Simulation summary

crystal  space group  case  functional  volume [Å³ per atom]  experiment
bcc Nb  -  P = 8 GPa  DFT-PBEsol  16.8  Nb (Im-3m) at ambient pressure: volume = 18.07 Å³/atom (diffraction)
NiAg  R3̄m  P = 1.5 GPa  PET-OMat-S (machine-learned potential)  14.1  -